Calculated properties

Crystal, Space group, Functional, Atomic volume [Å³/atom], observed
tetragonal ordered ZrSiTe0.5Se0.25S0.25, I4mm, OFR2, 19.7, -
rhombohedral ordered Ba0.5Sr0.5F, R-3m, PET-MAD-S 1.6 (machine-learned potential), 28.4, -
SnGe2, Cmcm, r²SCAN, 26.7, -
hexagonal ordered GaSb0.25P0.75, P63mc, HSE, 22.2, -
cubic Zn2ZrSc, Fm-3m, GGA-PBEsol, 17.9, -
FeOsIn6, Pmn21, PET-OMat-S (machine-learned potential), 22.4, -
hexagonal Al3Cu2PtZr3, P-62m, GGA-PBEsol, 16.6, -
trigonal Ga2Pd2LaBa, P-3m1, MACE-MPA-0 (machine-learned potential), 25.5, -
Nb4Ru5Ir, P-1, r2SCAN+SOC, 15.4, -
monoclinic ordered Sr2Si0.5Ge0.5F8, C2/m, HSE, 14.7, -
orthorhombic In3Ir2TiZr2, Amm2, r²SCAN, 19.4, -
rhombohedral SnCdPb3S5, R3m, MACE-MPA-0 (machine-learned potential), 25.3, -
monoclinic ordered AgAl0.5Ga0.5Se2, Pc, GGA-PBEsol, 24.2, -
CaMgSi, P4/nmm, HSE, 23.3, "CaMgSi (Pnma): volume = 22.68 Å³/atom (100 K, diffraction)"
tetragonal SnPt2Y2, P4/mbm, PET-OMAD-S (machine-learned potential), 21.3, -
NbAlCo2, I-4m2, r²SCAN, 12.9, -
rhombohedral Ni6Fe, R-3, EAM (force field), 10.7, -
Co3PtNi3, P63/m, GGA-PBEsol, 11.2, -
orthorhombic Sn5Mg3O8, Cmm2, HSE06+D3, 17.5, -
La3YBi2Sb2, Cmmm, PET-OMat-S (machine-learned potential), 34.8, -
orthorhombic AlNiRh, Fmmm, r²SCAN, 15.0, -
monoclinic ordered In0.6Al0.2Ga0.2P0.2As0.8, C2, HSE, 25.4, -
triclinic ordered Pb2SnMgTe1.5S2.5, P1, HSE, 29.3, -
Lu2GeTe, I-42d, r²SCAN, 35.5, -
trigonal GaMnInF6, P312, r²SCAN, 16.5, -
SnPtS4, P2/m, r2SCAN+D3(BJ), 20.8, -
CsKMnCl4Br2, I-4m2, MACE-MPA-0 (machine-learned potential), 31.7, -
tetragonal Rh2NdB2C, I4/mmm, PET-OMat-S (machine-learned potential), 12.8, -
rhombohedral Ni3PdSc4, R-3m, r²SCAN, 16.2, -
Sc6Sn2O, P-3m1, r2SCAN+D3(BJ)-ATM, 19.6, -
Ta2Nb2Mn, I4/mmm, r2SCAN+rVV10, 16.3, -
SnPtO4, I41md, MACE-MPA-0 (machine-learned potential), 12.0, -